Computed values

With rVV10, we obtain for HfZr2S2Se4 (P3m1, #156) (-0.75% biaxial strain in the (0001) plane) (remark: without LO-TO splitting) a maximum zone-center phonon frequency (no LO-TO splitting) of 309 cm^-1.
With PBEsol, we obtain for PbAgO2 (P4/mmm) a formation energy per atom of -0.54 eV atom⁻¹.
With optPBE-vdW, we obtain for ordered SrMgSi0.5Ge0.5 (Pmc21, #26) a bulk modulus K of 42 GPa.
With r2SCAN, we obtain for VS (P-6m2) a near-Fermi-level density of states (DOS, window half-width ≈ 0.2 eV) of 0.732 states/eV per atom, an average v_F of 3.543 10⁵ m/s, a modulus of rigidity (Hill average) of 129.1 GPa, a Young's modulus (Voigt–Reuss–Hill average) of 311.7 GPa, an elastic modulus C11 of 318.6 GPa and an elastic modulus C12 of 89.21 GPa.
With AK13, we obtain for PbB2SnO6 (R-3, #148) a mean high-frequency relative permittivity of 3.416, an orientationally averaged refractive index in the long-wavelength limit of 1.848 and a signed birefringence (n_ε − n_ω) of -0.098.
Calculations on ordered Ba0.5Sr0.5Zn2 (P6/mmm, #191) with r2SCAN yield a near-Fermi-level density of states (DOS, window half-width ≈ 0.2 eV) of 0.755 states/eV per atom, an orientationally averaged unscreened plasma frequency of 4.827 eV, an in-plane Drude plasma frequency of 5.388 eV, a Drude plasma energy ħω_p along the c axis of 3.440 eV, a (ρλ)_avg over directions of 13.32 10⁻¹⁶ Ω m² and a (ρλ)_ab of 10.57 10⁻¹⁶ Ω m².
Calculations on ordered Na2S0.5Se0.5 (P4/mmm, #123) with MS2 yield a calculated minimum direct band gap of 2.801 eV.
With PBEsol, we obtain for CuSc2O (R3m, #160) (-3% biaxial strain in the (0001) plane) an atomic volume of 13.7 Å3/atom.
With HSE03, we obtain for BaMgAu2 (R-3m, #166) a lowest zone-center optical phonon frequency (negative if imaginary) of 64.17 cm^-1.
Calculations on CrO (P42/mmc, #131) with PBEsol (remark: not the ground state; without LO-TO splitting) yield a maximum zone-center phonon frequency (no LO-TO splitting) of 638 cm^-1.
With r2SCAN+D3(BJ), we obtain for Sc4Se3SCl4 (Fmm2, #42) (-2% biaxial strain in the (001) plane) an atomic volume of 23.5 Å3/atom.
Calculations on SrCaHgF6 (Imm2, #44) with LDA (remark: doubtful) yield a harmonic average of the effective mass of holes over crystal directions of 3.362 m_0.
With r2SCAN, we obtain for CsYBiH (P3m1, #156) (on the lattice of CsInBiH) (remark: without LO-TO splitting) a maximum zone-center phonon frequency (no LO-TO splitting) of 1315 cm^-1.
When BeS (F-43m) is measured, the band gap is 5.5 eV. Calculations on zinc-blende BeS (F-43m, #216) with DD-RSH-CAM yield a calculated band-gap energy of 4.62 eV.
In the lab, SiO2 (P3221) at ambient pressure shows a thermal conductivity of 6.21 W/(m K) (in the basal plane, 300 K, TPRC recommended value from measurements). In the lab, SiO2 (quartz, P3121) at ambient pressure shows a thermal conductivity of 7.8 W/(m K) (polycrystalline average). In the lab, SiO2 (α-quartz, P3121) at ambient pressure shows a thermal conductivity of 8.8 W/(m K) (single crystal, along c, 350 K). With PBEsol, we obtain for α-quartz SiO2 (P3221, #154) (at 8 GPa) a lowest zone-center optical phonon frequency (negative if imaginary) of 146.2 cm^-1, a mean κ_lat (T = 300 K) of 12.39 W m⁻¹ K⁻¹, a κ_ph(300 K) perpendicular to the c axis of 8.353 W m⁻¹ K⁻¹, a c-axis component of the lattice thermal conductivity tensor at 300 K of 20.45 W m⁻¹ K⁻¹ and a directionally averaged lattice thermal conductivity at 300 K without isotope scattering of 12.43 W m⁻¹ K⁻¹.
Calculations on Sr2RhAl (R3m, #160) with rev-vdW-DF2 yield a formation energy per atom of -0.43 eV atom⁻¹.
Calculations on Sn4CdPbS2Te4 (Cm, #8) with r2SCAN0 yield a calculated band-gap energy of 1.00 eV.
With HSE12s, we obtain for HfNiAs (P63/mmc, #194) a calculated band-gap energy of 0.00 eV.
Calculations on TiNbGe (Pmmn, #59) with PET-OMAD-S (machine-learned potential) yield a lowest zone-center optical phonon frequency (negative if imaginary) of 107.2 cm^-1.
With r2SCAN, we obtain for AgPF4 (P4/mmm, #123) (remark: without LO-TO splitting) a maximum zone-center phonon frequency (no LO-TO splitting) of 420 cm^-1.
Calculations on Hf3Bi (Pm-3n) with HSE06 yield a near-Fermi-level density of states (DOS, window half-width ≈ 0.2 eV) of 0.933 states/eV per atom.
With PET-MAD-S 1.6 (machine-learned potential), we obtain for MgTiAuLi (F-43m, #216) an atomic volume of 16.5 Å3/atom.
With PET-MAD-S 1.6 (machine-learned potential), we obtain for Cs4Sn3PbSb4 (P3m1) a formation energy per atom of -0.46 eV atom⁻¹.
Calculations on TiCuAl2 (P4/mmm) with OFR2 yield an atomic volume of 14.3 Å3/atom.